Simulation summary

Experimentally, BeO (P63mc) has a formation enthalpy of -609.4 kJ/mol, or -3.158 eV/atom (298 K, Kubaschewski thermochemical tables). With r2SCAN, we obtain for BeO (Fm-3m) a heat of formation of -2.47 eV per atom. With Boltzmann equation in r2SCAN, we obtain for BaZn2O3 (Immm, orthorhombic) a coherence fraction κ_C/(κ_P + κ_C) at 300 K from r2SCAN BTE calculations of 9.90 %, a lattice thermal conductivity anisotropy ratio κ_max/κ_min at 300 K (BTE, r2SCAN) of 1.10, a lattice thermal conductivity along the least conductive direction at 300 K (r2SCAN) of 3.90 W/m·K, a ⟨Γ/ω⟩ (phonon BTE, r2SCAN, 300 K) of 4.78 % and a κ_l,avg (300 K, phonon BTE, r2SCAN) of 4.07 W/m·K. With r2SCAN, we obtain for Fe5IrSi2 (P-4m2) a mean atomic volume of 11.7 Å3/atom. With HSE06, we obtain for Li2SrBr4 (C2/m, monoclinic) a calculated minimum direct band gap of 5.79 eV and a calculated band gap including spin-orbit coupling of 5.68 eV. Calculations on Li2BeSiO4 (C2221) with r2SCAN yield a bulk elastic modulus of 115 GPa. With r2SCAN, we obtain for Tm4S3 (Cmmm, orthorhombic) a density of 8.39 g/cc, a formation energy with respect to competing phases of 13 meV atom⁻¹ and a D(E_F) of 0.43 per eV per atom. Calculations on CoTi2Te4 (C2/m) with r2SCAN+DMFT at 600 K with no U on the anions and a fixed double counting yield a DMFT-calculated visible light transmission (VLT) through a 10 nm metal layer of 34 %, an energy gap of the paramagnetic phase in the DMFT optical-response calculation of 0.0 eV, a ∫σ_DMFT(ω)dω/∫σ_band(ω)dω for ħω below 0.5 eV of 60 %, an absorption coefficient at a wavelength of 5000 nm from dynamical mean-field theory of 15.9 per μm, a 5000 nm optical reflectivity within DMFT of 73 % and a DMFT solar absorptance of a flat surface of 56.7 %. Calculations on a (10-17)-oriented surface of ScHf4N5 (R-3m, rhombohedral) with r2SCAN yield a work function φ of 2.63 eV.